Simulation summary

| Crystal | Symmetry | Case | Functional | Remark | Result | measured |
|---|---|---|---|---|---|---|
| YbNi$_{2}$Si$_{2}$ | I4/mmm | -0.75% biaxial strain in the (100) plane | MACE-MPA-0 (machine-learned potential) | - | E$_{strain}$ 1.178 meV atom⁻¹; ⟨σ$_{∥}$⟩ (tension positive) -1.678 GPa | - |
| NaInSe2 | P-3m1 | -1% biaxial strain in the (0001) plane | PET-OMat-S (machine-learned potential) | - | atomic volume 24.8 Å3/atom | unstrained NaInSe2 (R-3m): volume 23.79 Å³/atom (diffraction) |
| Ca$_{4}$BiSe$_{2}$I | I4/mmm | - | DFT (LDA) | - | atomic volume 28.3 Å3/atom | - |
| Sr$_{5}$Mg | P-62m | on the lattice of Ca5Mg | hybrid DFT (HSE06) | doubtful: the average over energy may be far from the value at the Fermi level itself, and can even change the other way | electronic density of states near the Fermi level (within about 0.2 eV) 0.756 states/eV per atom | - |
| W$_{2}$TiCr$_{3}$ | Amm2 | - | DFT (PBEsol) | - | lowest zone-center optical phonon frequency (negative if imaginary) 152.1 cm⁻¹ | - |
| ZnWO4 | P2/c | -2% uniaxial strain along [010] | DFT (LDA) | - | calculated energy gap 2.70 eV | - |
| WNi$_{3}$ | I4/mmm | - | r²SCAN+rVV10 | - | E$_{f}$ -0.05 eV/atom | - |
| Al2IClBr4 | P1 | - | PET-OMat-S+D3(BJ) (machine-learned potential) | - | E$_{f}$ -1.37 eV/atom | - |
| Sn$_{2}$Cd$_{2}$Se$_{3}$Te | Pm | on the lattice of Zn2Cd2Se3Te | hybrid DFT (HSE06) | doubtful | calculated energy gap 0.24 eV | - |
| NiPt | R-3m | +0.75% biaxial strain in the (10-10) plane | DFT (r2SCAN) | - | lattice strain Δd/d$_{0}$ of the (10-10) planes -0.590 % | - |
| Mo3GeSi2 | P4/mmm | - | DFT (PBEsol) | - | bulk elastic modulus 218 GPa | - |
| CuPdZnGa | F-43m | - | r²SCAN+rVV10 | - | electronic density of states near the Fermi level (within about 0.2 eV) 0.263 states/eV per atom; average Fermi velocity 12.24 10⁵ m/s | - |
| GeS$_{2}$ | P4$_{2}$/mnm | - | DFT (PBEsol) | - | maximum phonon frequency at Γ (simulation cell) 374.9 cm⁻¹ | - |
| TaZnGaAl | I-4m2 | - | DFT (r2SCAN) | - | room-temperature resistivity 15.0 μΩ cm | - |
| FeIr$_{7}$ | Fm-3m | - | r²SCAN+SOC | not the ground state | maximum site-projected spin moment 3.426 μ_B; largest orbital moment magnitude on any atom 0.080 μ_B | - |
| Heusler MnCo$_{2}$Si | Fm-3m | - | AM05 | - | atomic volume 10.7 Å3/atom | volume 11.09 Å³/atom (diffraction) |